Calculated properties

rhombohedral Mg6In8Ga [R-3, No. 148], neutral native indium interstitial, 30-atom supercell by r2SCAN -> electronic density of states near the Fermi level (within about 0.4 eV) 0.375 states/eV per atom
tetragonal HfV2Ga4 [I4/mmm, No. 139], (101)-oriented surface, 12.0-Å-thick slab by vdW-DF3-opt1 (remark: doubtful: it includes the strain energy of another functional's geometry) -> surface energy γ 1.74 J m-2
orthorhombic ordered Si0.5Ge0.5 [Amm2, No. 38], antimony on the silicon site (next to 3 Ge and 1 Si), 25% Sb-doped, under +1.5% (10-10) epitaxial strain by PBEsol -> a-axis length 13.06 Å, b-axis length 3.981 Å, lattice parameter c 7.037 Å, mean dopant-site bond length (CN = 4) 2.603 Å, ΔV_atom/V_atom 4.331 %
orthorhombic Sc2S2Te [Immm, No. 71], (010)-oriented surface, 5.1-Å-thick slab by HISS -> calculated direct gap E_g,dir 3.182 eV
Sr3HfV2O9 [P-3m1] by PBEsol+DMFT -> largest long-lived d-shell local moment in the paramagnetic state 0.607 Bohr magnetons, maximum instantaneous local moment of a d shell 1.577 Bohr magnetons
orthorhombic YNi2Zn [Pmma, No. 51], palladium on the nickel site (11-fold site), 12.5% Pd-doped by HSE06 -> electronic density of states near the Fermi level (within about 0.4 eV) 0.478 states/eV per atom
HfZr4NbN6 [P3m1] by optB86b-vdW -> electronic density of states near the Fermi level (within about 0.4 eV) 0.347 states/eV per atom
CaRh6Ge3Sb [P-6m2], Sn substituting for Ge, 1 in 9 by AM05 (remark: doubtful: it includes the strain energy of another functional's geometry) -> ΔE_sub 0.59 eV
Ge4Bi3InTe10 [Pm] by rVV10 -> electronic density of states near the Fermi level (within about 0.4 eV) 0.263 states/eV per atom
cubic YbPt3 [Pm-3m, No. 221] by r2SCAN (remark: doubtful) -> a-axis length 4.070 Å, ⟨d_NN⟩ 2.878 Å, shortest nearest-neighbor distance 2.878 Å; vs experimental value: a = 4.081 Å (diffraction)
monoclinic CuMnBiSe3 [P21/m, No. 11], (001)-oriented surface, 16.5-Å-thick slab by HSE06 (remark: not the ground state) -> ⟨d_NN⟩ 2.603 Å, film thickness t from the outermost nuclear positions 14.80 Å, shortest nearest-neighbor distance 2.438 Å
rhombohedral KYTe2 [R-3m, No. 166], (10-10)-oriented surface, 7.7-Å-thick slab by MACE-MPA-0 (machine-learned potential) -> surface energy γ 0.59 J m-2
TiHg2Cd [P4/mmm], neutral Hg-on-Ti antisite, 32-atom cell by r2SCAN+D3(BJ)-ATM -> electronic density of states near the Fermi level (within about 0.4 eV) 0.545 states/eV per atom, spin polarization P close to the Fermi level -0.07 %, net spin magnetic moment per cell 10.72 Bohr magnetons, largest on-site spin moment 1.495 Bohr magnetons
cubic NbMnFeAl [F-43m, No. 216], tantalum on the niobium site, 1 out of 8 by PBEsol+DMFT -> largest long-lived d-shell local moment in the paramagnetic state 1.380 Bohr magnetons, maximum instantaneous local moment of a d shell 2.324 Bohr magnetons
tetragonal ordered In0.25Ga0.25Al0.5Sb [P-42m, No. 111], germanium on the indium site, 1 out of 6 by r2SCAN -> electronic density of states near the Fermi level (within about 0.4 eV) 0.395 states/eV per atom
orthorhombic Au3In3Sn2 [Pmm2, No. 25], (110)-oriented surface, 4.8-Å-thick slab by HSE06 -> calculated bandgap energy 0.00 eV